Calculated properties

[r²SCAN+rVV10] Ba3P4 (Fdd2): volume = 29.8 Å³ per atom [measured: volume = 29.74 Å³/atom (diffraction)]
[r²SCAN] TlGeCl3 (R3c): static dielectric constant = 12.1
[GGA-PBEsol] AuAgRa (P63/mmc): logarithmic mean energy of the phonons that couple = 6.2 meV, product of λ and the phonons' mean square energy = 13 meV²
[HSE] TiAu2BaS4 (I222): calculated band gap = 1.46 eV
[HSE] SiS2 (silicon disulfide) (Pna21): calculated band gap = 4.18 eV
[PBEsol, harmonic] HfAu4 (P21/m): mean force constant of Au by PBEsol = 120 N/m
[r²SCAN] Li3Ag2H2 (R-3m): width of the clear window above the lowest plasmon = 0.10 eV, width of the hyperbolic range of photon energy = 1.56 eV, chroma C* = 4, lightness L* = 84, redness a* = -1, yellowness b* = 4
[HSE] PaBaO2N (P4/mbm): calculated least direct gap = 3.49 eV
[GGA-PBE] CdPtNbLi (F-43m): net magnetic moment = 0.00 μB per atom
[r²SCAN+rVV10] Cs2ZnF4 (I4/mmm) (remark: without LO-TO splitting): highest zone-center phonon frequency = 388 cm⁻¹
[GGA-PBEsol] AuScGe (P63mc): resistivity at 300 K of a square wire 8 nm wide = 180.1 μΩ cm
[r²SCAN+rVV10] GaTiPo (P4/nmm): volume = 21.0 Å³ per atom